DFT results

| Compound | Symmetry | Case | Theory | Remark | Result | expt. |
|---|---|---|---|---|---|---|
| Fe4CoGa2 | R-3m | (0001) surface, 17.4 Å film | DFT-PBEsol | - | WF 4.36 eV | - |
| VMoIr6 | P-6m2 | neutral Mo on the Ir site (site 2 of 2), 24-atom cell, from the pure elements | DFT-r2SCAN | - | formation energy 0.50 eV | - |
| Ba2AuO2Cl | R-3m | - | HISS | - | C44 13.45 GPa; Poisson's ratio (Voigt–Reuss–Hill average) 0.350; speed of sound (longitudinal, polycrystalline) 3.439 km/s; transverse wave speed c_T in a polycrystalline solid 1.653 km/s; Debye temperature from elastic constants 187.2 K | - |
| In7PbO12 | P-1 | far pair | DFT-PBEsol | doubtful | E_int of the pair (< 0 for attraction) -0.126 eV | - |
| BeZn2SeTe2 | P3m1 | (11-20) surface, 4.1 Å film | HISS | - | calculated direct gap E_g,dir 3.940 eV | - |
| Zr6GaO | R-3 | - | BEEF-vdW | - | mean density of states in a window of roughly ±0.4 eV centred on E_F 0.927 states/eV per atom | - |
| TaMoSi | P-62m | - | r2SCAN+rVV10 | - | mean density of states in a window of roughly ±0.4 eV centred on E_F 0.353 states/eV per atom | - |
| CsKC2 | Pnma | (010) surface, 5.9 Å film | SG4 | - | conduction band minimum below the vacuum level 0.61 eV | - |
| ScTa4Fe5 | P4/mmm | (110) surface, 8.6 Å film | DFT-r2SCAN | - | net magnetization 0.51 μB/atom | - |
| Mg3Au2In | P4/mmm | (101) surface, 9.5 Å film | DFT-HSE06 | doubtful | mean density of states in a window of roughly ±0.2 eV centred on E_F 0.290 states/eV per atom | - |
| Pt2Cu | Pnma | (001) surface, 8.1 Å film | DFT-r2SCAN | - | mean density of states in a window of roughly ±0.2 eV centred on E_F 0.954 states/eV per atom | - |
| UFe4Al8 | C2/m | - | BLYP | - | mean density of states in a window of roughly ±0.4 eV centred on E_F 0.871 states/eV per atom; spin polarisation in the vicinity of the Fermi level 18.30 %; largest local spin magnetic moment μ_spin 1.656 μB | UFe4Al8 (I4/mmm): ordered moment = 1.08 μB (for Fe, the antiferromagnetic component of a canted Fe moment, at 4.2 K, by neutron diffraction, on a single crystal) |
| AlB3N4 | R3m | (11-20) surface, 5.4 Å film | BEEF-vdW | - | conduction band minimum below the vacuum level 2.61 eV | - |
| AgIn2Sn2 | I4mm | neutral In on the Ag site, 25-atom cell | DFT-PBEsol | - | mean density of states in a window of roughly ±0.4 eV centred on E_F 0.485 states/eV per atom | - |
| Sn3AsTe2 | C2/m | (001) surface, 13.1 Å film | DFT (LDA) | - | calculated band gap 0.00 eV | - |
| BaCu4P2 | C2/m | (110) surface, 11.4 Å film | HSEsol+SOC | - | mean density of states in a window of roughly ±0.2 eV centred on E_F 0.236 states/eV per atom | - |